Calculated properties

Formula, Space group, System, Method, Remark, Result, measured
rhombohedral BaAu6Ge, R-3m, -, MACE-MPA-0 (machine-learned potential), -, formation energy from the elements -0.29 eV atom⁻¹, -
tetragonal CoPdP (100) surface, P4/nmm, 3.6 Å film, DFT (r2SCAN), -, average nearest-neighbor distance ⟨d_NN⟩ 2.226 Å; film thickness (nucleus to nucleus) 1.740 Å; min. internuclear distance 2.152 Å, -
hexagonal Hf2S (10-11) surface, P63/mmc, 11.2 Å film, vdW-DF-cx, doubtful: it includes the strain energy of another functional's geometry, surface energy per unit area 2.30 J m-2, -
tetragonal EuZnSbF (101) surface, P4/nmm, 7.7 Å film, hybrid DFT (HSE06), -, total magnetic moment per atom 1.75 μ_B/atom, -
CaMnNiP2, I-4m2, -, DFT-PBEsol, -, formation energy from the elements -0.87 eV atom⁻¹, -
CsMnTe2, P-1, -, B3LYP, -, calculated maximum gap around the Fermi energy 0.520 eV; calculated electronic gap between occupied and empty levels 0.520 eV; maximum atom-resolved spin moment 4.043 μB, -
monoclinic CsRbBi2S4, C2, -, PET-MAD-S 1.6 (machine-learned potential), -, lowest optical-branch frequency at the BZ center (negative for an imaginary mode) 27.56 cm⁻¹, -
rock-salt ThC (001) surface, Fm-3m, 10.6 Å film, hybrid DFT (HSE06), -, calculated band gap 0.00 eV, "bulk ThC (Fm-3m): band gap = 0 eV (a metal, no gap)"
CsCuAs, C2/m, "(010) surface, 4.1 Å film", DFT (r2SCAN), -, VBM depth below vacuum 2.95 eV, -
enargite-type Cu3PSe4, -, -, DFT (r2SCAN), -, calculated maximum gap around the Fermi energy 0.337 eV; calculated electronic gap between occupied and empty levels 0.337 eV, "band gap = 1.4 eV (powder, 295 K, diffuse reflectance)"
monoclinic Sn3GeS4Se4, Pm, "ultrathin sheet, 2 layers", rVV10, -, cleavage energy 0.39 J m-2, -
hexagonal Nb2Mn3Si, P63/mmc, -, hybrid DFT (HSE06), -, calculated band gap 0.00 eV, -
C15 UIr2, -, "La dopant on a U site (La(U)), 1 in 8", DFT-PBEsol, -, lattice parameter a 7.459 Å; average distance from the dopant site to its 16 nearest neighbors 3.179 Å; per-atom volume change ΔV/V_0 1.166 %, -
triclinic Ti2PdS6, P-1, -, rev-vdW-DF2, doubtful: it includes the strain energy of another functional's geometry, formation energy from the elements -1.01 eV atom⁻¹, -
monoclinic AlBiS2 (001) surface, P2/c, 11.8 Å film, WC, -, density of states within about 0.2 eV of the Fermi energy 0.158 states/eV per atom, -
orthorhombic Fe3Ni2 (100) surface, Pmna, 4.0 Å film, hybrid DFT (HSE06), "doubtful: the cells may be in different spin or electronic states, so their differences needn't come from the stated change", total magnetic moment per atom 2.12 μ_B/atom, -